tetragonal In1 S1 (I4/mcm) by HSE06 => calculated smallest direct band-gap energy E_g,dir 0.57 eV; vs observed: In1 S1 (Pnnm): smallest direct gap 2.44 eV (single crystal, 300 K, optical measurements)
Ni2GaAl (P-6m2) by r2SCAN => magnetic moment per atom 0.00 Bohr magnetons per atom
orthorhombic F18 Ga3 K4 Li3 Tl2(103) (Immm) by r2SCAN => surface energy γ 0.45 J m-2
NaRhSeS (R3m) by r2SCAN+rVV10 => magnetic moment per atom 0.00 Bohr magnetons per atom
tetragonal Mn4 Rh3 Te4 (I-42m) by r2SCAN (remark: another defect is cheaper) => minimum swap energy ΔE_swap over pairs of unlike atoms 1.81 eV
CoSi2 (P4/mmm) by r2SCAN => calculated density 5.11 g/cc, cohesive energy of the solid 4.93 eV/atom, DOS at E_F 0.238 per eV per atom; vs observed: CoSi2 (C1, Fm-3m): density 4.98 g/cm³; CoSi2 (Fm-3m): cohesive energy 341.1 kcal/mol (latent heat of sublimation)
triclinic Cs9 K3 Mn2 O24 W4 (P1) by r2SCAN+U (remark: the crystal is unstable) => reaction energy for O2 evolution -0.41 eV per molecule
RuOsS4 (P21/c) by rev-vdW-DF2 => ΔH_f -0.56 eV/atom
triclinic Ag1 O4 W1 (P-1) by r2SCAN+U => calculated density 7.69 g/cc, formation energy ΔE_cp relative to the most competing phases 22 meV per atom
orthorhombic N19 Nb18 (Pmm2) by r2SCAN => magnetic moment per atom 0.00 Bohr magnetons per atom
rhombohedral Ca2 O24 Pb1 S6 Sn1 (R3) by r2SCANh => calculated bandgap 2.83 eV
B2 RuSi(110) by PBEsol => workfunction 5.04 eV
Mg3Mn3V4O16 (R32) by r2SCAN+U => incompressibility 111 GPa
LaPd5Si (P4/mmm) by r2SCAN => magnetic moment per atom 0.00 Bohr magnetons per atom
monoclinic O32 Pt1 Si15 (C2/m) by r2SCAN0 => ΔH_f -2.73 eV/atom
monoclinic C8 Hf6 Ru1 Sc4 (P2/m) by r2SCAN => magnetic moment per atom 0.00 Bohr magnetons per atom